Simulation summary

Ge3Ru2 in R-3c, under biaxial strain of +0.5% in the (10-10) plane by HSE06 => c-axis length 18.88 angstrom, ρ_calc 8.301 g/cm3, mean NN distance 2.400 angstrom, shortest Ge–neighbor distance in the first coordination shell 2.399 angstrom, longest Ge–neighbour distance in the first coordination sphere 2.510 angstrom, strain perpendicular to the (10-10) plane -0.514 % [lab value: unstrained Ge3Ru2 (orthorhombic, Pbcn): density 9.23 g/cm³]
HgSSi in P3m1 by r2SCAN+rVV10 (remark: doubtful: two programs disagree under rev-vdW-DF2) => c-axis length 7.444 angstrom
CuDyOSe in P4/nmm, under biaxial strain of -2.25% in the (100) plane by PBEsol => c-axis length 8.381 angstrom, ρ_calc 8.638 g/cm3, mean NN distance 2.329 angstrom, shortest O–neighbor distance in the first coordination shell 2.205 angstrom, longest O–neighbour distance in the first coordination sphere 2.242 angstrom, strain perpendicular to the (100) plane 1.241 % [lab value: unstrained CuDyOSe (P4/nmm): a = 3.885, c = 8.701 Å (powder X-ray diffraction)]
BGeLiO4 in I-4, under biaxial strain of -0.5% in the (110) plane by PBEsol => c-axis length 6.865 angstrom, ρ_calc 3.673 g/cm3, mean NN distance 1.588 angstrom, shortest Li–neighbor distance in the first coordination shell 1.977 angstrom, longest Li–neighbour distance in the first coordination sphere 1.984 angstrom, strain perpendicular to the (110) plane 0.352 % [lab value: unstrained BGeLiO4 (I-4): a = 4.501, c = 6.898 Å]
ZrNi2Si2 in I4/mmm, -1% biaxial strain in the (100) plane by r2SCAN => c-axis length 9.545 angstrom, ρ_calc 6.557 g/cm3, mean NN distance 2.368 angstrom, shortest Si–neighbor distance in the first coordination shell 2.238 angstrom, longest Si–neighbour distance in the first coordination sphere 2.311 angstrom, strain perpendicular to the (100) plane 0.893 % [lab value: unstrained ZrNi2Si2 (I4/mmm): a = 3.75, c = 9.68 Å (diffraction)]
AuCaGaZn2 in I4mm by r2SCAN (remark: doubtful: two programs disagree under PBEsol) => c-axis length 11.12 angstrom
Cl6RbTa in R-3m by HSE06 => c-axis length 8.721 angstrom, ρ_calc 3.158 g/cm3, mean NN distance 2.501 angstrom
As2Hf3Sb2Zr in P-3m1, under biaxial strain of +1.5% in the (10-10) plane by r2SCAN => c-axis length 26.77 angstrom, ρ_calc 9.570 g/cm3, mean NN distance 2.729 angstrom, shortest Sb–neighbor distance in the first coordination shell 2.935 angstrom, longest Sb–neighbour distance in the first coordination sphere 2.986 angstrom, strain perpendicular to the (10-10) plane -1.467 %
Fe2Te in C2/m by PBEsol (remark: doubtful) => c-axis length 7.798 angstrom
CrMoPt6 in P4/mmm, under biaxial strain of +1% in the (100) plane by PBEsol => c-axis length 7.876 angstrom, ρ_calc 18.36 g/cm3, mean NN distance 2.742 angstrom, shortest Pt–neighbor distance in the first coordination shell 2.738 angstrom, longest Pt–neighbour distance in the first coordination sphere 2.798 angstrom, strain perpendicular to the (100) plane -1.129 %
Pt2Pd3Cu in P4/mmm, +1.6% uniaxial strain along [100] by r2SCAN => c-axis length 11.18 angstrom, ρ_calc 14.76 g/cm3, mean NN distance 2.681 angstrom, shortest Cu–neighbor distance in the first coordination shell 2.601 angstrom, longest Cu–neighbour distance in the first coordination sphere 2.810 angstrom, average lateral strain -0.610 %
Au5Cu3 in P4/mmm by r2SCAN => c-axis length 15.25 angstrom, ρ_calc 15.93 g/cm3, mean NN distance 2.689 angstrom